Calculated properties

MgSc4(SH)2S6 [Imm2] / HSE / computed electronic band gap: 2.51 eV
In3Ga5O12 [Ia-3d] / HSE / computed electronic band gap: 3.39 eV
Na2USiO6 [P4_2/m] / HSE / computed electronic band gap: 4.18 eV
Li3TaO4 [P2/c] / HSE / computed electronic band gap: 6.23 eV; vs experiment: Li3TaO4 (alloy, Fm-3m): band gap 4.65 eV
GaGeH3CO3 [P-1] / HSE / computed electronic band gap: 5.29 eV
RaLa24As23 [I422] / r2SCAN+rVV10 / computed electronic band gap: 0.00 eV
Na2BiNbO6 [R-3] / HSE / computed electronic band gap: 3.35 eV
LuAlTeS2 [R-3m] / HSE06+D3 / computed electronic band gap: 2.41 eV
kyanite-type Al2GeO5, start: r²SCAN / GW (G₀W₀@r2SCAN) / computed electronic band gap: 7.44 eV
SrNdAlGeO6 [C2/c] / HSE (remark: 4f levels left out) / computed electronic band gap: 5.42 eV
KYMgCdSeS3 [R3m] / HSE / computed electronic band gap: 2.89 eV
Li2HfTe3 [C2/m] / HSE / computed electronic band gap: 1.12 eV
PbPd7BrF15 [R3] / r2SCAN0 / computed electronic band gap: 3.64 eV
Ba3SnSi3Se [Cc], start: r²SCAN / GW (G₀W₀@r2SCAN) / computed electronic band gap: 1.30 eV
Mg6Cd23SnSe30 [P1] / HSEsol / computed electronic band gap: 0.94 eV
In3Al2P5 [Imm2] / HSE / computed electronic band gap: 2.26 eV; vs experiment: In3Al2P5 (alloy, P63mc): band gap 2.23 eV (nanostructure, 300 K, photoluminescence)
Sr2BiFeSb2O12 [P312] / HSE / computed electronic band gap: 2.63 eV
BeSiAs2 [P2_1] / HSE / computed electronic band gap: 1.39 eV
Hf5Pt2Cu3In3Sn2 [Cm] / r2SCAN+rVV10 / computed electronic band gap: 0.33 eV
BSCl [P321] / HSE / computed electronic band gap: 3.70 eV
SnGe4O9 [C2] / HSE / computed electronic band gap: 4.67 eV
LiCuMgSe2 [P3m1] / DD-r2SCANH with spin-orbit coupling / computed electronic band gap: 2.39 eV
HfSi2N4 [R-3m] / HSE / computed electronic band gap: 2.78 eV
GaTaF6 [P4_2/mcm] / HSE / computed electronic band gap: 4.92 eV
La2RuRhGe2 [P-4m2] / r²SCAN / computed electronic band gap: 0.00 eV
Ca3BeV12O32 [Cm] / HSE / computed electronic band gap: 2.45 eV
Ca2ZnSi2O7 [P-421m] / r²SCAN / computed electronic band gap: 4.73 eV
VFeOsAl [F-43m] / HSE / computed electronic band gap: 0.72 eV
Zr4Pb3C2 [P3m1] / r²SCAN / computed electronic band gap: 0.00 eV
Na2HgSe2 [C2/m] / r2SCAN+rVV10 / computed electronic band gap: 2.00 eV
TlNbO3 [P4mm] / HSE / computed electronic band gap: 2.06 eV
Y23Ir20 [P-3m1] / DFT-LDA / computed electronic band gap: 0.00 eV